Simulation summary

compound, symmetry, case, lab value, method, remark, result
cubic Zn3CdTe4, P-43m, -, -, PW91, -, theoretical Eg 1.05 eV
Ga5P2As3, Cm, "Al substituting for Ga (site 1 of 5), 1 in 15", -, PET-OMat-S (machine-learned potential), -, ΔE_sub -0.38 eV
SnSi9, Cm, "neutral Si vacancy (site 5 of 9), 30-atom cell, Si-rich", -, revTPSS, doubtful: it includes the strain energy of another functional's geometry, energy of formation 3.15 eV
SiO2, -, "(0001) film, ca. 7 Å thick, outermost oxygen exchanged for selenium", -, PBE0@PBE, -, ionization potential (IP) 7.56 eV
β-Sn3N4, -, "neutral lithium interstitial (Li_{i}), supercell size: 28 atoms", "undoped Sn3N4 (γ, spinel, Fd-3m): band gap = 1.55 eV", HSE, -, theoretical largest Eg near the Fermi energy 0.696 eV; theoretical occupied-unoccupied gap 0.000 eV
cubic SnSi3C4, P-43m, -, -, r²SCAN, -, E_f 0.01 eV per atom
orthorhombic ZrTiSe2S2, Cmmm, -, -, GGA-PBE, -, density of states N(E) averaged over approximately EF ± 0.4 eV 0.214 states/eV per atom
Sn2Ge2SSe3, Pm, "sheet, 1 layer", -, rev-vdW-DF2, -, E_f -0.32 eV per atom
tetragonal CeAlSi, I41md, "(110) slab, 4.4 Å thick", -, GGA-PBEsol, -, surface energy per unit area 1.32 J/m^2
GeSe2, -, "(110) film, ca. 7 Å thick, outermost selenium exchanged for sulfur", -, HSE, -, theoretical Eg 0.00 eV
tetragonal Cs2PbCdCl6, P4/mmm, -, -, HSE06@PBE, -, theoretical largest Eg near the Fermi energy 2.786 eV; theoretical occupied-unoccupied gap 2.786 eV
trigonal Al3PAsSb, P3m1, "neutral vacancy on the aluminum sublattice (V_{Al}) (next to 3 As and 1 Sb), supercell size: 24 atoms", -, TPSS, doubtful, total magnetic moment per cell 0.000 μB; maximum atom-resolved spin moment 0.000 μB
orthorhombic NiCu2, Immm, "(100) slab, 6.2 Å thick", -, MEAM (force field), -, surface energy per unit area 1.56 J/m^2
Na3VO4, I-42m, "(100) surface, 5.0 Å film", -, r²SCAN, -, electron affinity χ 1.42 eV
rhombohedral ZnHgSSe, R3m, -, -, GGA-PBEsol, -, a 4.072 Å; cell parameter along the c axis 19.95 Å
monoclinic Fe5CoNi4, P2/m, -, -, MACE-MPA-0 (machine-learned potential), -, bulk modulus 168 GPa
monoclinic Pt3NiGeSi3, Pm, "neutral hydrogen interstitial (H_{i}), relative to the pure elements, supercell of 32 atoms", -, PET-OMAD-S (machine-learned potential), -, energy of formation 0.97 eV
rhombohedral Al5P3As2, R3m, "(11-20) slab, 7.9 Å thick", -, SevenNet-0+D3(BJ) (machine-learned potential), -, surface energy per unit area 0.98 J/m^2
InGaSe2, P63mc, "sheet, 1 layer", -, PET-MAD-S 1.6+D3(BJ) (machine-learned potential), -, E_f -0.59 eV per atom
ZnO, -, "(10-10) slab, 5.6 Å thick", electron affinity = 4.6 eV ((10-10) face), PBE+D3, -, electron affinity χ 4.50 eV
rhombohedral PbGeCSi, R3m, "(11-20) slab, 3.8 Å thick", -, GGA-PBEsol, -, electron affinity χ 4.03 eV
orthorhombic HfZr2AlC4, Pmmm, "neutral aluminum-on-hafnium antisite (Al_{Hf}), supercell size: 32 atoms", -, r²SCAN, -, density of states N(E) averaged over approximately EF ± 0.4 eV 0.408 states/eV per atom
anduoite (RuAs2), -, "(010) slab, 12.3 Å thick", -, PET-OMat-S (machine-learned potential), -, surface energy per unit area 1.21 J/m^2
BiSb3Se2Te4, Pm, -, -, DFT-LDA, doubtful: it includes the strain energy of another functional's geometry, E_f -0.17 eV per atom